Calculated properties

## α-GaN, (112̄0) biaxial strain, ε∥ = +3%, ε⊥ = 0
MACE-MPA-0+D3(BJ) (machine-learned potential) results
remark: without LO-TO splitting
top zone-centre optical mode: 622 1/cm
lab value: unstrained GaN (P63mc): highest zone-centre phonon = 692 cm⁻¹ (300 K, inelastic x-ray scattering)

## α-Fe, ε_[001] = +1.2%, uniaxial
PBEsol results
volumetric mass density: 8.548 g/cm^3
mean nearest-neighbour distance: 2.416 Å
shortest Fe nearest-neighbour distance: 2.416 Å
distance from iron to the furthest atom in its first coordination sphere: 2.416 Å
mean transverse normal strain: -0.406 %
lab value: unstrained Fe (α, Im-3m): density = 7.87 g/cm³

## Li2HOI in Pnma
PBE+D4 results
calculated E_gap: 4.47 eV

## Ge3Si3N8 in C2
PBEsol results
⟨d⟩ from the Ge site to its 4 NNs: 1.844 Å

## InAl₂P₃ (indium aluminum phosphide) in P3m1, ε_[11̄00] = +1%, uniaxial
MACE-MPA-0 (machine-learned potential) results
average volume per atom: 22.6 Å³ per atom

## NiAs-type PtSn in P6₃/mmc, ε_[112̄0] = -1%, uniaxial
r2SCAN results
density of states at the Fermi level: 0.363 states/eV per atom
mean Fermi speed: 10.19 10⁵ m/s

## tetragonal perovskite BaTiO₃, +1.8% shear, axes [110] and [001]
rigid-ion Morse (force field) results
remark: doubtful
strain energy Es: 1.693 meV per atom
shear stress: 2.350 GPa

## Fe₈CN in Fm3̄m
HSE06 results
calculated E_gap: 0.00 eV